Simulation summary

crystal	space group	system	functional	remark	result	experiment
zinc-blende ZnS	F-43m	at 1.5 GPa	PBEsol	without LO-TO splitting	highest zone-center phonon 289 cm⁻¹	ZnS (F-43m) at ambient pressure: highest zone-centre phonon 276.9 cm⁻¹ (inelastic neutron scattering at room temperature)
Pb2HfSnO6	#123	-	MACE-MPA-0 (machine-learned potential)	-	volume 14 Å³ per atom	-